Within hybrid DFT (HSE06), tetragonal Y₃AgGa₂ (No. 123) (on the lattice of Sc3AgGa2) (remark: without LO-TO splitting) is found to have a maximum zone-center phonon frequency (no LO-TO splitting) of 216 1/cm. Within DFT (PBEsol), hexagonal NbWIr₆ (No. 187) (remark: without LO-TO splitting) is found to have a maximum zone-center phonon frequency (no LO-TO splitting) of 223 1/cm. tetragonal Sr₂Mn₂OTe₂F₂ (No. 139) (-1.5% uniaxial strain along [110], other dimensions held) was studied in hybrid DFT (HSE06) (remark: without LO-TO splitting), where its maximum zone-center phonon frequency (no LO-TO splitting) equals 383 1/cm. rhombohedral Ag₄CaSb₂ (No. 166) was studied in DFT (PBEsol) (remark: without LO-TO splitting), where its maximum zone-center phonon frequency (no LO-TO splitting) equals 167 1/cm. cubic NaK₃ZrSe₄ (No. 215) was studied in DFT (PBEsol) (remark: without LO-TO splitting), where its maximum zone-center phonon frequency (no LO-TO splitting) equals 265 1/cm. rhombohedral CaAg₄P₂ (No. 166) was studied in MACE-MPA-0 (machine-learned potential) (remark: without LO-TO splitting), where its maximum zone-center phonon frequency (no LO-TO splitting) equals 208 1/cm. As measured, InN (F-43m) has a highest zone-centre phonon of 457 cm⁻¹ (film, Raman scattering). rock-salt InN (No. 225) (-1% uniaxial strain along [111]) was studied in DFT-LDA (remark: without LO-TO splitting), where its maximum zone-center phonon frequency (no LO-TO splitting) equals 296 1/cm. tetragonal Cr₃FeAl₄ (No. 123) was studied in DFT (PBEsol) (remark: not the ground state; without LO-TO splitting), where its maximum zone-center phonon frequency (no LO-TO splitting) equals 354 1/cm. half-Heusler TaFeSb was studied in DFT (r2SCAN) (remark: without LO-TO splitting), where its maximum zone-center phonon frequency (no LO-TO splitting) equals 275 1/cm. As measured, unstrained HfS2 (P-3m1) has a highest zone-centre phonon of 338 cm⁻¹ (Raman at room temperature). Within r²SCAN+D3(BJ), 1T-HfS₂ (+2.4% uniaxial strain along [1-100]) (remark: without LO-TO splitting) is found to have a maximum zone-center phonon frequency (no LO-TO splitting) of 333 1/cm. Within PET-MAD-S 1.6 (machine-learned potential), MgCrO4 (I41/amd) (remark: without LO-TO splitting) is found to have a maximum zone-center phonon frequency (no LO-TO splitting) of 952 1/cm. Within r²SCAN+rVV10, rhombohedral ordered GeSe₀.₅Te₀.₅ (No. 160) (+3% uniaxial strain along [1-100], other dimensions held) (remark: without LO-TO splitting) is found to have a maximum zone-center phonon frequency (no LO-TO splitting) of 211 1/cm. monoclinic SnTaNbO₆ (No. 8) (+1% biaxial strain in the (001) plane, other dimensions held) was studied in DFT (PBEsol) (remark: without LO-TO splitting), where its maximum zone-center phonon frequency (no LO-TO splitting) equals 808 1/cm. hexagonal Ti (No. 191) (-0.75% uniaxial strain along [0001]) was studied in GFN1-xTB (tight binding) (remark: without LO-TO splitting), where its maximum zone-center phonon frequency (no LO-TO splitting) equals 279 1/cm. Within DFT (PBEsol), rhombohedral VRuCoSi₃ (No. 160) (at 12 GPa) (remark: without LO-TO splitting) is found to have a maximum zone-center phonon frequency (no LO-TO splitting) of 408 1/cm. Within DFT (r2SCAN), monoclinic SrCu₂Sn₂ (No. 12) (+2% uniaxial strain along [001]) (remark: without LO-TO splitting) is found to have a maximum zone-center phonon frequency (no LO-TO splitting) of 196 1/cm. tetragonal ordered W₂.₅Mo₀.₅Al (No. 115) was studied in PET-OMAD-S (machine-learned potential) (remark: without LO-TO splitting), where its maximum zone-center phonon frequency (no LO-TO splitting) equals 344 1/cm. Within HISS, L12 TaIr3 (Pm-3m) (at 8 GPa) (remark: without LO-TO splitting) is found to have a maximum zone-center phonon frequency (no LO-TO splitting) of 208 1/cm. Within PET-OMAD-S (machine-learned potential), tetragonal Lu₄Cu₄O₄SSe₃ (No. 99) (remark: doubtful: it relaxed to a cell whose proportions differ from the given one's by over 8%; without LO-TO splitting) is found to have a maximum zone-center phonon frequency (no LO-TO splitting) of 552 1/cm. hexagonal WTiC₂ (No. 174) was studied in DFT (PBEsol) (remark: without LO-TO splitting), where its maximum zone-center phonon frequency (no LO-TO splitting) equals 846 1/cm. orthorhombic YGaAl₃N₅ (No. 44) was studied in DFT (r2SCAN) (remark: without LO-TO splitting), where its maximum zone-center phonon frequency (no LO-TO splitting) equals 796 1/cm. Within hybrid DFT (HSE06), tetragonal K₂SCl₄ (No. 139) (remark: without LO-TO splitting) is found to have a maximum zone-center phonon frequency (no LO-TO splitting) of 270 1/cm. Within hybrid DFT (HSE06), tetragonal Ag₄BC (No. 123) (remark: without LO-TO splitting) is found to have a maximum zone-center phonon frequency (no LO-TO splitting) of 302 1/cm. trigonal ordered Ga₀.₂₅Al₀.₇₅As₀.₅P₀.₅ (No. 156) was studied in DFT (r2SCAN) (remark: without LO-TO splitting), where its maximum zone-center phonon frequency (no LO-TO splitting) equals 444 1/cm.